Simulation summary

Within anisotropic Eliashberg theory in r2SCAN, TiTa2C3 [P-3m1] is found to have a r2SCAN superconducting critical temperature from the anisotropic Eliashberg equations of 6.5 K.
In experiments on Dy2Mo2O7 (Fd-3m), the band gap is 0.17 eV (single crystal, 10 K, optical conductivity). Within PBEsol+DMFT at 600 K with J = 0.2 eV, paramagnetic, Dy$_{2}$Mo$_{2}$O$_{7}$ pyrochlore (j: 0.2, double counting: following, bands: pbesol, kelvin: 600) (remark: 4f levels left out; 4f moments left out) is found to have an E$_{g}$ (DMFT, paramagnetic) of 0.0 eV, a DMFT mass enhancement of 2.10, a Sommerfeld coefficient γ per formula unit from DMFT of 54.6 mJ/(mol K²), a max. long-lived local moment m$_{z}$ (DMFT, PM phase) of 1.02 μ_B and a largest DMFT instantaneous local moment m$_{inst}$ along the spin quantisation axis of 1.78 μ_B.
Within derived from the RPA on the spins' coupling (on r2SCAN+U's orbitals), murdochite-type Ni6MnO8 [Fm-3m] is found to have an absolute total-energy difference between ferromagnetic order and the most favorable alternative spin ordering in the random-phase approximation of 95 meV per magnetic atom.
Ni$_{2}$RhP [I$\bar{4}$] was studied in DFT-r2SCAN, where its mean atomic volume equals 11.7 Å³ per atom.